Calculated properties

monoclinic Mg11ScB4N12 (space group Cm, no. 8), near pair; HSE; calculated widest gap near the Fermi level: 1.605 eV; calculated gap between filled and empty levels: 1.605 eV
Au3NbTe4 (space group P-43m), Se substituting for Te, 1 in 16; DFT-LDA (remark: doubtful: it includes the strain energy of another functional's geometry); substitution energy: -0.26 eV
trigonal FeCo8Ni3 (space group P-31m, no. 162), neutral cobalt antisite on the nickel site (site 2 of 2), 36 atoms/cell; GGA-PBEsol; density of states within about 0.4 eV of the Fermi level: 1.074 states/eV per atom; spin polarisation near the Fermi level: -56.37 %; net spin moment of the cell: 53.37 μB; largest spin moment on one atom: 2.449 μB
Ga5AlSb6 (space group Pmm2), Sn substituting for Ga (site 2 of 3), 1 in 10; GGA-PBEsol (remark: doubtful); substitution energy: 0.70 eV
In5Ga3P4As4 (space group R3m), Si substituting for P (site 3 of 4), 1 in 12; r²SCAN; lattice constant a: 4.129 Å; lattice constant c: 81.48 Å; mean distance from the doped site to its 4 nearest neighbours: 2.498 Å; change in volume per atom: 0.337 %
tetragonal Sr2Rh4Sn3Bi (space group P-4m2, no. 115), neutral tin antisite on the rhodium site (site 2 of 3), 30-atom simulation cell, with respect to the elemental phases; r²SCAN; defect formation energy: 1.43 eV
Ba2ZnNAs (space group P21/m); r²SCAN+D3(BJ)-ATM+SOC; calculated smallest direct gap: 0.993 eV
ilmenite CdSnO3 (space group R-3), Ca substituting for Sn, 1 in 8; optB86b-vdW; net spin moment of the cell: 1.998 μB; largest spin moment on one atom: 0.151 μB
Ga2Al3N5 (space group Imm2); MS-B86bl; calculated band gap: 3.16 eV [lab value: Al0.6Ga0.4N (alloy, wurtzite, P63mc): band gap 4.72 eV (film, 295 K, optical transmission)]
tetragonal Zn2SnSe4 (space group P-42m, no. 111); SOGGA11; reflectance at 589 nm: 23.19 %; refractive index at 589 nm: 2.800; extinction coefficient at 589 nm: 0.375; refractive index at 193 nm: 2.008; extinction coefficient at 193 nm: 1.493
monoclinic Mg2Ga2Al3 (space group C2/m, no. 12), (100) surface plane, film thickness 9.5 Å; vdW-DF-cx; calculated band gap: 0.00 eV
monoclinic VSn2TaSe8 (space group P2/m, no. 10), antimony replacing selenium (next to 1 Sn and 2 Ta), 1 of 16 replaced; r²SCAN+D3(BJ); substitution energy: 1.38 eV
tetragonal SrRuPF (space group P4/nmm, no. 129), (100) surface plane, film thickness 6.0 Å; PBEsol+DMFT; largest lasting moment of a d shell in the paramagnet: 0.167 μB; largest instantaneous moment of a d shell: 1.432 μB; mass enhancement of the quasiparticles: 1.166
LaZr8 (space group I4/mmm), (001) surface, 9.0 Å film; HSE; calculated band gap: 0.00 eV
tetragonal Ca4ZnO5 (space group I4, no. 79); SevenNet-l3i5+D3(BJ) (machine-learned potential); energy of formation: -2.73 eV per atom
Pb2SnS3, (100) film, film thickness ~8 Å, {110}-oriented with respect to the parent cubic axes, Cd in place of the outermost Pb; LDA+U; electron affinity: 4.48 eV
KNaCu2Te2 (space group P-3m1), Sb substituting for Te, 1 in 8; MACE-MPA-0 (machine-learned potential); substitution energy: 0.93 eV
hexagonal MgV4GaC2 (space group P-6m2, no. 187), neutral gallium antisite on the magnesium site, 32 atoms/cell; r²SCAN; mean outward shift of the defect site's first shell of neighbours: -0.026 Å; largest shift of a host atom: 0.057 Å
tetragonal V2Sn (space group I4/mmm, no. 139), (100) surface plane, film thickness 4.8 Å; GGA-PBEsol; work function: 3.88 eV
tetragonal Mg2Rh3In (space group P4/mmm, no. 123); PET-MAD-S 1.6 (machine-learned potential); elastic constant C44: 80.62 GPa; Poisson's ratio (Hill average): 0.240; longitudinal speed of sound in a polycrystal: 5.170 km/s; transverse speed of sound in a polycrystal: 3.024 km/s; elastic Debye temperature: 402.2 K
CsK2HSe2O8 (space group Cm); HSE; energy of formation: -1.28 eV per atom
tetragonal MnGaGe (space group P4/nmm, no. 129), tin replacing manganese, 1 of 8 replaced; r²SCAN; density of states within about 0.4 eV of the Fermi level: 0.409 states/eV per atom; spin polarisation near the Fermi level: -20.52 %; net spin moment of the cell: 22.07 μB; largest spin moment on one atom: 3.516 μB
cubic CrCo3 (space group Pm-3m, no. 221), (111) surface plane, film thickness 4.0 Å; PET-OMat-S (machine-learned potential); surface energy: 2.39 J/m²
Ru10CuRh5Pt4 (space group Pm), close pair; HISS (remark: doubtful: it includes the strain energy of another functional's geometry); interaction energy of the pair (negative for attraction): 0.182 eV